Computed values

Crystal, Space group, System, Method, Remark, ω_max(Γ) [cm⁻¹], experimental value
YSbGa4Al2N8, I-4m2, -, PET-OMat-S (machine-learned potential), without LO-TO splitting, 665, -
ordered Sn0.25Si0.75, No. 156, +1.2% uniaxial deformation along [1-100], LDA, without LO-TO splitting, 467, -
CrMoSr2O6, No. 123, -, PET-OMat-S (machine-learned potential), not the ground state; without LO-TO splitting, 805, -
B20 cobalt monosilicide, -, +2.4% biaxial strain parallel to (001), GFN1-xTB (tight binding), without LO-TO splitting, 402, "unstrained CoSi (B20 cubic, P213): highest zone-centre phonon 423.4 cm⁻¹ (single crystal, 40 K, inelastic neutron scattering)"